Calculated properties

At the PBEsol level, Ti<sub>3</sub>Sr<sub>2</sub>BaO<sub>9</sub> (space group P4/mmm) shows an atomic volume of 12.1 A^3/atom.
According to PBE+D3(BJ), ReMo<sub>2</sub>TiS<sub>8</sub> (space group P3m1) has an atomic volume of 17.4 A^3/atom.
At the PBE+D3(BJ) level, TiSSe (space group P3m1) shows an atomic volume of 19.3 A^3/atom.
At the r²SCAN+D3(BJ)-ATM level, wurtzite-stannite silver zinc tin sulfide shows an atomic volume of 22.7 A^3/atom.
According to PET-OMat-S (machine-learned potential), V<sub>2</sub>TiZrO<sub>8</sub> (space group C222) (uniaxial strain ε = -1.5% along [100]) has an atomic volume of 12.3 A^3/atom.
According to r²SCAN+rVV10, Hf<sub>4</sub>Se<sub>3</sub>S<sub>5</sub> (space group Cm) has an atomic volume of 23.6 A^3/atom.
According to PBEsol, tetragonal cesium superoxide (space group I4/mmm) (at 1.5 GPa) has an atomic volume of 20.9 A^3/atom. When CsO2 (I4/mmm) at ambient pressure is measured, the volume is 24.55 Å³/atom (diffraction).
At the PBE level, CrCdF<sub>4</sub> (space group I4/mcm) shows an atomic volume of 13.4 A^3/atom.
According to PBEsol, MoWN<sub>2</sub> (space group Imm2) (uniaxial strain ε = +0.5% along [010]) has an atomic volume of 9.9 A^3/atom.
According to PBEsol, hexagonal manganese arsenide has an atomic volume of 14.9 A^3/atom. Experiment gives MnAs (Pnma) a volume of 16.73 Å³/atom (diffraction).
At the r2SCAN level, TaW3N4 (space group Amm2) (+1% biaxial strain in the (001) plane) shows an atomic volume of 10.5 A^3/atom.
At the LDA level, SnSi<sub>5</sub> (space group P3m1) shows an atomic volume of 22.0 A^3/atom.
According to PET-OMAD-S (machine-learned potential), PbSi<sub>5</sub>C<sub>3</sub>Ge<sub>3</sub> (space group P3m1) has an atomic volume of 16.6 A^3/atom.
According to PET-MAD-S 1.6+D3(BJ) (machine-learned potential), Mo<sub>2</sub>S<sub>2</sub>SeTe (space group P3m1) (uniaxial strain ε = -1% along [11-20]) has an atomic volume of 20.0 A^3/atom.
According to PBE, OsMoTa<sub>2</sub> (space group Fm-3m) (biaxially strained by -1.5% in the (001) plane) has an atomic volume of 16.1 A^3/atom.
According to PBE, ZrTiN (space group Cmmm) (-1% uniaxial strain along [010]) has an atomic volume of 14.2 A^3/atom.
At the PET-OMAD-S (machine-learned potential) level, β-lithium arsenate (biaxially strained by +1.5% in the (001) plane) shows an atomic volume of 10.8 A^3/atom.
According to r²SCAN+D3(BJ), tetradymite-type Sb<sub>2</sub>SeTe<sub>2</sub> (biaxially strained by +0.8% in the (0001) plane) has an atomic volume of 31.1 A^3/atom. Experiment gives unstrained Sb2SeTe2 (R-3m) a volume of 30.32 Å³/atom (302 K, diffraction).
According to PET-OMat-S+D3(BJ) (machine-learned potential), Hf3ZrS4Se4 (space group P3m1) (+2.4% biaxial strain in the (0001) plane) has an atomic volume of 23.7 A^3/atom.
At the rev-vdW-DF2 level, HfWSe<sub>2</sub>Te<sub>2</sub> (space group P-6m2) (remark: doubtful) shows an atomic volume of 24.0 A^3/atom.
At the PBEsol level, ilmenite-type lithium niobate shows an atomic volume of 11.0 A^3/atom. When it is measured, the volume is 11.26 Å³/atom (diffraction).
According to PBE, AlGaCu<sub>2</sub>O<sub>4</sub> (space group P2/m) (at 7.5 GPa) has an atomic volume of 10.4 A^3/atom.
At the PBE level, BaPt5 (space group P6/mmm) (+0.75% biaxial strain in the (0001) plane) shows an atomic volume of 19.9 A^3/atom.
At the SevenNet-l3i5 (machine-learned potential) level, GaZn<sub>2</sub>Li<sub>2</sub>Sb (space group Pm) shows an atomic volume of 18.6 A^3/atom.
At the PET-OMat-S (machine-learned potential) level, Al2BN3 (space group P3m1) (at 6 GPa) shows an atomic volume of 8.9 A^3/atom.
According to PBE, AlIn<sub>3</sub>As<sub>4</sub> (space group Cm) has an atomic volume of 28.2 A^3/atom.
According to PET-OMAD-S (machine-learned potential), SnMg<sub>3</sub>Si<sub>2</sub>N<sub>6</sub> (space group P31m) (biaxially strained by +1% in the (11-20) plane) has an atomic volume of 11.9 A^3/atom.
At the rev-vdW-DF2 level, Sn<sub>6</sub>O (space group P-31m) shows an atomic volume of 24.4 A^3/atom.
At the EAM (force field) level, PdCo<sub>3</sub> (space group P-6m2) shows an atomic volume of 12.2 A^3/atom.
According to rev-vdW-DF2, Al2Ge4O11 (space group P-1) has an atomic volume of 13.8 A^3/atom.
According to PBE+U, Cu2Mn3NbO8 (space group P63mc) has an atomic volume of 11.5 A^3/atom.
According to PET-MAD-S 1.6 (machine-learned potential), Ti<sub>2</sub>CN (space group R-3m) (uniaxial strain ε = -0.8% along [0001]) has an atomic volume of 9.9 A^3/atom.